Computed values

BiSbSe3 (C2) by r2SCAN meta-GGA -> harmonic mean of the directional hole effective masses 0.627 m_e
LiInHf2O6 (R3), -2% uniaxial strain along [0001] by PBE0@PBE -> computed electronic band gap 6.53 eV
orthorhombic NiCoSi2 (#31), (100) plane strained biaxially by -2% by DFT-LDA -> computed electronic band gap 0.00 eV
trigonal VTiHfN3 (#156), (10-10) plane strained biaxially by -1.6% by AM05 -> cell volume per atom 9.6 Å^3/atom
trigonal Al3P2As (#156), +0.5% axial strain in the [0001] direction by GGA-PBEsol -> cell volume per atom 21.3 Å^3/atom
cubic VSrO3, (111) plane strained biaxially by +0.5% by GGA-PBEsol -> net spin moment 0.00 Bohr magnetons per atom
K3Mo2Cl9 (P63/mmc), +3.6% biaxial strain in the (0001) plane, other dimensions held by MACE-MPA-0+D3(BJ) (machine-learned potential) -> strain energy per atom 7.882 meV per atom, mean biaxial stress (tension positive) 1.211 GPa
orthorhombic ZnSiN2 (Pna21) by GGA-PBEsol -> computed electronic band gap 3.40 eV
cubic LaB6 (lanthanum hexaboride) (#221) by GGA-PBE -> cell volume per atom 10.3 Å^3/atom; vs measured: volume 10.26 Å³/atom (diffraction)
tetragonal IrRu (#123) by GGA-PBEsol -> mass per unit volume 17.77 g/cc, average nearest-neighbor distance ⟨dNN⟩ 2.685 angstrom, a-axis length 2.685 angstrom, lattice parameter c 3.800 angstrom, average nearest-neighbor distance at the 12-coordinate Ru site 2.686 angstrom
tetragonal ScLuO2Cl2 (#99) by PBE+D3(BJ) (remark: without LO-TO splitting) -> top zone-centre optical mode 590 cm⁻¹
Ruddlesden-Popper Zr2Ba3S7 (#139), (001) plane strained biaxially by -2.4% by r2SCAN+D3(BJ)-ATM -> CBM effective mass 0.24 m_e